DFT results

MgBe2H6 [C2] by DFT (r2SCAN) -> ρ_calc 0.95 g/cm^3, cohesive energy 2.72 eV atom⁻¹
ZnCuKF6 [No. 216] by DFT (r2SCAN) -> μ_0M 0.00 T
LiHS [Ama2] by DFT (PBE) -> volume 16.0 Å^3/atom [measured: volume 15.90 Å³/atom (diffraction)]
AlOHF2 [No. 141] by DFT (PBE) -> ρ_calc 2.23 g/cm^3, formation energy with respect to competing phases 3 meV/atom, cohesive energy 4.92 eV atom⁻¹
FeMn3LiF10 [No. 5] by DFT (PBE) -> computed E_g 0.14 eV
Tl5Sm2Li9 [No. 5] by DFT (r2SCAN) -> ρ_calc 6.99 g/cm^3, formation energy with respect to competing phases 35 meV/atom, total DOS at the Fermi energy 0.36 per eV per atom
ScLiK2Sb2 [No. 72] by DFT (r2SCAN) -> formation energy with respect to competing phases -53 meV/atom
Fe2SrGe2 [No. 59] by DFT (r2SCAN) -> ΔE_f -0.26 eV atom⁻¹